formula, symmetry, case, method, remark, result, experiment
ZrGe2O6, P-31m, -, RS-DDH, -, calculated Eg 5.77 eV, -
CdZrN2, I41/amd, +1% uniaxial strain along [001], r2SCAN meta-GGA, -, elastic strain energy 0.410 meV/atom; uniaxial tensile stress (negative in compression) 1.154 GPa, -
Na2ThSb2, P-3m1, +0.75% shear strain between [1-100] and [11-20], SOGGA11, doubtful, mh* (harmonic average over directions) 0.384 m_0, -
Cu3Mg, Pm-3m, -, r2SCAN meta-GGA, -, νH 0.315; longitudinal sound speed in the polycrystalline material 5.037 km s⁻¹; polycrystalline transverse sound velocity 2.616 km s⁻¹; ΘD (elastic) 371.2 K, -
CaP2O4, I4/mmm, -, GGA-PBEsol, -, volume per atom 11.7 Å³/atom, -
In4NP3, P3m1, -, r2SCAN meta-GGA, -, unit-cell edge length a 4.020 angstrom; unit-cell edge length c 13.19 angstrom; crystallographic density Dx 5.093 g/cm3; average distance from each atom to its closest neighbor 2.406 angstrom, -
rock-salt YN, Fm-3m, "+1.6% biaxial strain in the (110) plane, other dimensions held", HSE06 hybrid DFT, -, calculated Eg 1.09 eV, unstrained YN (Fm-3m): band gap = 1.5 eV
Be2Si2P3Bi, C2, -, HSE06 hybrid DFT, -, calculated Eg 0.99 eV, -
NbWSe4, Cm, -, rev-vdW-DF2, -, volume per atom 21.0 Å³/atom, -
Ag2In5, C2/m, -, r2SCAN meta-GGA, -, volume per atom 23.2 Å³/atom, -
Al3N2As, I-4m2, -0.75% biaxial strain in the (001) plane, GGA-PBEsol, -, lowest zone-center optical phonon frequency (negative if imaginary) 128.9 cm-1, -
Tl3TeO3F3, R3, -, r2SCAN meta-GGA, -, threshold energy for strong absorption (10 per micrometer) 3.366 eV; reflectance (589 nm) 12.67 %; refractive index at a wavelength of 589 nm 2.106; k at 589 nm 0.000; refractive index at a wavelength of 193 nm 2.021; k at 193 nm 0.994, -
Fe3B, I-42m, "+3% biaxial strain in the (001) plane, other dimensions held", PBEsol+DMFT, -, largest long-lived d-shell local moment in the paramagnetic state 1.285 μ_B; largest instantaneous d-shell magnetic moment 2.125 μ_B; quasiparticle mass renormalisation 2.647, -
Ca2MgAg4Ga3, P-4m2, -, PET-OMat-S (machine-learned potential), doubtful: it relaxed to a cell whose proportions differ from the given one's by over 8%, volume per atom 21.7 Å³/atom, -
Pb3CdSe4, Amm2, -, evGW0@PBEsol, -, calculated Eg 0.78 eV, -
Hf3Ru4N7, C2/m, -, GGA-PBEsol, doubtful: two programs disagree under PBEsol, formation energy -0.57 eV per atom, -
Pd7Sn3, C2/m, +1% biaxial strain in the (001) plane, HSE03, -, calculated Eg 0.00 eV, -
8H-SiC, -, "-2.4% biaxial strain in the (11-20) plane, other dimensions held", GFN1-xTB (tight binding), -, electron band mass 0.53 m_0, unstrained SiC (phase not stated): electron mass = 0.6 m_e
TiW2Al2, P4/mbm, -, HSE06 hybrid DFT, -, B0 199 GPa, -
HfAu4Cd, C2/m, -, HISS, -, calculated Eg 0.00 eV, -
NbSn2, Fddd, +1.6% biaxial strain in the (001) plane, SOGGA11, -, calculated Eg 0.00 eV, "unstrained NbSn2 (Fddd): band gap = 0 eV (a metal, no gap)"
TiPtSe4, P2/m, on the lattice of TiPtS4, r2SCAN+D3(BJ), -, average distance from each atom to its closest neighbor 2.497 angstrom; mean Se-site bond distance (CN = 3) 2.503 angstrom, -
Sc5Co, C2/m, +1% biaxial strain in the (001) plane, GAM, -, D(E) averaged from about 0.2 eV below to about 0.2 eV above EF 1.342 states/eV per atom, -
LaFCl2, R3m, -, rev-vdW-DF2, -, mh* (harmonic average over directions) 1.091 m_0, -
ScFeC2, Amm2, -, HSE06 hybrid DFT, doubtful, formation energy -0.15 eV per atom, -
NiGaSi2O6, R3, R3 order with 23% unlike pairs, vdW-DF2, doubtful: it includes the strain energy of another functional's geometry, formation energy -1.88 eV per atom, -
Ca2CrO4, I4/mmm, -, OFR2, -, magnetic moment 0.29 Bohr magnetons per atom, -
CdMg7S6Se2, P3m1, -, SevenNet-0 (machine-learned potential), -, volume per atom 24.4 Å³/atom, -
NiCu4Al2, R-3m, -, HSE06 hybrid DFT, -, calculated Eg 0.00 eV, -
GaIn4AsSb4, R3m, -, r2SCAN meta-GGA, -, crystallographic density Dx 5.527 g/cm3; average distance from each atom to its closest neighbor 2.744 angstrom; unit-cell edge length a 4.525 angstrom; unit-cell edge length c 55.45 angstrom; mean In-site bond distance (CN = 4) 2.797 angstrom, -
GaAlS3, Cmc21, -2.25% biaxial strain in the (010) plane, PET-OMAD-S+D3(BJ) (machine-learned potential), -, elastic strain energy 11.41 meV/atom; average of the two in-plane principal stresses (tension taken as positive) -4.526 GPa, -
Mo8Ni, I4/mmm, on the lattice of V8Ni, r2SCAN+rVV10, -, D(E) averaged from about 0.2 eV below to about 0.2 eV above EF 0.864 states/eV per atom, -